Simulation summary

rhombohedral ordered Sn₀.₅Ge₀.₁₂₅Si₀.₃₇₅ [R3m] | GGA-PBEsol | volume 27.2 Å³/atom
PtZnSe2 [C2/m] | PET-MAD-S 1.6 (machine-learned potential) | volume 20.6 Å³/atom
cubic perovskite LiTaO₃ | LDA | volume 11.8 Å³/atom; vs measured: LiTaO3 (R3c): volume 10.57 Å³/atom (293 K, diffraction)
trigonal TaNbC [P3m1] | SCAN | volume 13.8 Å³/atom
rhombohedral ordered Hg₀.₅Mg₀.₅Se₀.₅Te₀.₅ [R3m] | MACE-MPA-0 (machine-learned potential) | volume 25.9 Å³/atom
rhombohedral PbSnO₂ [R3m] | MACE-MPA-0 (machine-learned potential) | volume 19.0 Å³/atom
orthorhombic Fe₂PdPt₃Ni₂ [Pmmm] | GGA-PBEsol | volume 13.2 Å³/atom
cubic BaTiO₃, under uniaxial strain of -2.4% in the [110] direction | r²SCAN | volume 12.6 Å³/atom; vs measured: unstrained BaTiO3 (Pm-3m): volume 12.87 Å³/atom (diffraction)